Simulation summary

When B20 RuGe [P213] is calculated with HSE06, the calculated E_g^dir is 0.70 eV, the calculated fundamental gap including spin–orbit effects is 0.51 eV, the mass density is 10.26 g/cm3 and the E_hull (compound itself excluded from the hull) is -46 meV per atom. When RuGe (P213) is measured, the band gap is 0.15 eV (B20 cubic, ceramic, electrical resistivity).
When a (011) slab of double perovskite La2NiPtO6 is calculated with r2SCAN, the γ_surf is 1.37 J/m².
When Ag2In2Te3Se [C2] is calculated with r²SCANh, the E_form is -0.46 eV/atom.
We ran r²SCAN+rVV10 on In16SiAs15 [I-43m] and found that its cell volume per atom is 28.1 Å³ per atom.
When BaIn2Sb4 [Pnma] is calculated with HSE06, the calculated bandgap is 0.55 eV. In experiments on it, the band gap is 0.1 eV (approximate).
We ran r2SCAN on BaMg2(PO4)2 [P-3] and found that its ion-clamped dielectric constant (r²SCAN) is 2.37.
When Y3Rh2In3 [P-62m] is calculated with r2SCAN, the E_form is -0.77 eV/atom.
We ran r²SCAN+U+rVV10 on monoclinic Gd2MoO6 and found that its cell volume per atom is 13.0 Å³ per atom.
When HgSn3SbP [Imm2] is calculated with r²SCAN+rVV10, the calculated bandgap is 0.00 eV.
When Er3Zn7Ga4 [C2/m] is calculated with r2SCAN, the cell volume per atom is 17.3 Å³ per atom.
When Sr6Sb3O2 [I4/mmm] is calculated with r²SCAN+rVV10, the incompressibility is 45 GPa.
We ran r2SCAN on a (010) slab of FeCoB [Fmmm] and found that its γ_surf is 2.82 J/m².
When Cd3ClF5 [P2/m] is calculated with HSE06, the calculated bandgap is 4.22 eV.
When Sc2TeO6 [P321] is calculated with r²SCAN+rVV10, the rigidity modulus is 73 GPa and the tensile modulus is 192 GPa.
We ran r2SCAN on Ba4Nb2WO12 [R3m] and found that its rigidity modulus is 62 GPa and its tensile modulus is 158 GPa.
When a silver interstitial in Bi2O2S [Pnnm] is calculated with the study of a defect (r²SCAN, against HSE06's band edges), the defect formation energy at mid-gap under the most favorable growth conditions is 0.99 eV and the formation energy of the interstitial with the Fermi level at midgap, referenced to the pure element is 0.99 eV.
When a (100) slab of CaSc2O4 [Pnma] is calculated with r2SCAN, the γ_surf is 1.33 J/m².
We ran rev-vdW-DF2 on Sn3TeSe2 [P-3m1] and found that its calculated bandgap is 0.00 eV.
We ran a hydrogen-like model (on r²SCAN+rVV10's band mass) on magnesium incorporated on the scandium sublattice in Sc2GeSe4 [Fd-3m] (remark: a hydrogen-like estimate) and found that its energy of the defect's acceptor level (E_VBM = 0) is 0.01 eV and its min(E_T − E_V, E_C − E_T) for the deepest defect level is 0.01 eV.
When a (0001) slab of Pd12Cu6Ga [R-3] is calculated with r2SCAN (remark: on (0001), O next to Cu, H to Pd), the H2O dissociation barrier relative to the adsorbed molecule at the r2SCAN level is 0.96 eV, the r²SCAN barrier height E_b for dissociative chemisorption of gaseous H2O is 0.56 eV and the E_TS(H2O dissociation, r²SCAN) is 0.56 eV.
When MgH2Se2O8 [P21/c] is calculated with r²SCAN+rVV10, the cell volume per atom is 11.9 Å³ per atom. Experiment gives MgH2Se2O8 (P21/c) a volume of 12.22 Å³/atom (diffraction).
We ran r2SCAN on Cs2CaTe2 [Ibam] and found that its incompressibility is 14 GPa.
We ran HSEsol on Tl24MgHg7Br40 [I-4m2] and found that its E_form is -0.81 eV/atom.
We ran HSE06 on Mg4VO5 [C2/m] and found that its magnetic moment per atom is 0.00 Bohr magnetons per atom.